Calculations on GaAl2PAs2 in I-4m2 with DFT (PBE) yield a unit-cell parameter a of 4.008 angstrom, a lattice parameter c of 16.93 angstrom, a crystallographic density D_x of 3.719 g/cm³, an average nearest-neighbour interatomic distance of 2.440 angstrom, a minimum distance from Ga to its nearest neighbors of 2.476 angstrom and a d_max from Ga to its first coordination shell of 2.476 angstrom.
Calculations on GePbCSn in P3m1 with rev-vdW-DF2 yield a unit-cell parameter a of 3.633 angstrom, a lattice parameter c of 16.15 angstrom, a crystallographic density D_x of 7.387 g/cm³, an average nearest-neighbour interatomic distance of 2.458 angstrom, a minimum distance from C to its nearest neighbors of 2.155 angstrom and a d_max from C to its first coordination shell of 2.284 angstrom.
With DFT (PBEsol), we obtain for SiC in Cm (-0.8% [010] uniaxial strain) a unit-cell parameter a of 10.85 angstrom, a length of lattice vector b of 2.880 angstrom, a lattice parameter c of 5.614 angstrom, a crystallographic density D_x of 3.091 g/cm³, an average nearest-neighbour interatomic distance of 1.720 angstrom and a minimum distance from Si to its nearest neighbors of 1.830 angstrom. Experiment gives unstrained SiC (6H, P63mc) a density of 3.21 g/cm³ (calculated from cell, X-ray).
With DFT (r2SCAN), we obtain for ZnTe in F-43m a unit-cell parameter a of 6.112 angstrom, a crystallographic density D_x of 5.613 g/cm³ and an average nearest-neighbour interatomic distance of 2.647 angstrom. As measured, it has a = 6.101 Å and a density of 5.6 g/cm³ (zincblende, 300 K).
With DFT (PBEsol), we obtain for cubic diamond (C) a unit-cell parameter a of 3.555 angstrom, a crystallographic density D_x of 3.551 g/cm³ and an average nearest-neighbour interatomic distance of 1.539 angstrom. Measurements on C (Fd-3m) find a = 3.567 Å (diamond structure, normal conditions) and a density of 3.51 g/cm³ (diamond, type IIa).
With PBE+U, we obtain for FeCr2BiO8 in P-3m1 a unit-cell parameter a of 5.651 angstrom and a lattice parameter c of 6.395 angstrom.
Calculations on Hg2ZnTe3 in Imm2 (+2% [010] uniaxial strain) with DFT (PBE) yield a unit-cell parameter a of 4.592 angstrom, a length of lattice vector b of 14.04 angstrom, a lattice parameter c of 6.423 angstrom, a crystallographic density D_x of 6.814 g/cm³, an average nearest-neighbour interatomic distance of 2.756 angstrom and a minimum distance from Te to its nearest neighbors of 2.690 angstrom.
Calculations on TiP2S6 in Fdd2 with DFT (r2SCAN) yield a unit-cell parameter a of 7.900 angstrom, a length of lattice vector b of 11.25 angstrom, a lattice parameter c of 21.13 angstrom, a crystallographic density D_x of 2.136 g/cm³ and an average nearest-neighbour interatomic distance of 2.062 angstrom. Measurements on TiP2S6 (Fdd2) find a = 7.44, b = 10.842, c = 21.535 Å (diffraction, on the paper's own axes).
With DFT (PBEsol), we obtain for Li4Fe3CoO8 in R-3m (+1% uniaxial strain along [0001]) a unit-cell parameter a of 5.760 angstrom, a lattice parameter c of 14.54 angstrom, a crystallographic density D_x of 4.556 g/cm³, an average nearest-neighbour interatomic distance of 2.002 angstrom, a minimum distance from Co to its nearest neighbors of 1.937 angstrom and a d_max from Co to its first coordination shell of 1.937 angstrom.
With rev-vdW-DF2, we obtain for BN in P-6m2 (+2% biaxial strain in the (0001) plane) a unit-cell parameter a of 2.563 angstrom, a lattice parameter c of 6.520 angstrom, a crystallographic density D_x of 2.223 g/cm³, an average nearest-neighbour interatomic distance of 1.479 angstrom, a minimum distance from B to its nearest neighbors of 1.479 angstrom and a d_max from B to its first coordination shell of 1.479 angstrom. In experiments on unstrained BN (phase not stated), the density is 2.18 g/cm³ (polycrystal, pyrolytic BN, zero porosity). In experiments on unstrained BN (α, hexagonal, P-6m2), a = 2.504, c = 6.661 Å.
With DFT (PBE), we obtain for InGaS3 in R-3 (-1.5% uniaxial strain along [0001]) a unit-cell parameter a of 6.446 angstrom, a lattice parameter c of 17.18 angstrom, a crystallographic density D_x of 4.525 g/cm³, an average nearest-neighbour interatomic distance of 2.469 angstrom, a minimum distance from S to its nearest neighbors of 2.445 angstrom and a d_max from S to its first coordination shell of 2.751 angstrom.
With DFT (PBE), we obtain for ferroelectric LiNbO3 in R3c a unit-cell parameter a of 5.190 angstrom, a lattice parameter c of 14.02 angstrom, a crystallographic density D_x of 4.506 g/cm³, an average nearest-neighbour interatomic distance of 1.924 angstrom, a minimum distance from Nb to its nearest neighbors of 1.884 angstrom and a d_max from Nb to its first coordination shell of 1.884 angstrom. When it is measured, a = 5.148, c = 13.863 Å (trigonal, 298 K) and the density is 4.64 g/cm³ (trigonal, X-ray density).